DFT results

Crystal & Space group & System & Theory & Remark & Result & experimental value \\
\hline
WS$_2$ & - & sheet, +0.5% biaxial strain in its plane & DFT (PBE) & - & average nearest-neighbor distance 2.423 Å; separation of the outermost nuclei along the surface normal 3.132 Å; shortest bond length from S to its first coordination sphere 2.423 Å; longest center-to-vertex distance in the S coordination polyhedron 2.423 Å & - \\
TiCrO3 & R-3 & - & MACE-MPA-0 (machine-learned potential) & - & volume 11 Å³ per atom & - \\
LaCu$_4$Ni & Cmmm & -3% biaxial strain in the (001) plane & LDA (VWN) & - & calculated bandgap 0.0 eV & - \\
LuAu$_2$B$_2$C & I4/mmm & on the lattice of LuNi2B2C & MS2 & - & average DOS within approximately ±0.2 eV of the Fermi level 0.225 states/eV per atom & - \\
ordered Ta$_{0.375}$Nb$_{0.625}$N & P3m1 & - & DFT (r2SCAN) & - & cell parameter a 2.948 Å; lattice parameter c 23.05 Å; crystallographic density D$_x$ 10.71 g/cm³; average nearest-neighbor distance 2.227 Å & - \\
CuPt-ordered InP$_{0.5}$As$_{0.5}$ & - & +0.5% uniaxial strain along [0001] & SCAN & - & calculated bandgap 0.4 eV & - \\
PbBiO$_2$Cl & Cmcm & - & HSE06@PBE & - & calculated bandgap 3.0 eV & optical gap = 2.45 eV (at an unstated temperature, by diffuse reflectance, on a powder) \\
TiSi$_2$O$_6$ & C222 & +1.5% biaxial strain in the (001) plane & RPBE & doubtful & harmonic mean of the directional hole effective masses 2.395 m0 & - \\
rutile MnF$_2$ & P4$_2$/mnm & - & DFT (PBEsol) & - & volume 13 Å³ per atom & volume = 13.11 Å³/atom (diffraction) \\
Au5Sn & R32 & -3% uniaxial strain along [1-100] & DFT (PBE) & - & volume 19 Å³ per atom & unstrained Au5Sn (R32): volume = 17.88 Å³/atom (diffraction) \\
NaAuBr$_2$ & R$\bar{3}$m & - & GLLB-SC & - & conduction-band effective mass 0.30 m0 & - \\
ordered Ta$_{0.5}$Nb$_{0.5}$C & P$\bar{6}$m2 & -1.6% biaxial strain in the (0001) plane & PET-OMat-S (machine-learned potential) & - & volume 11 Å³ per atom & - \\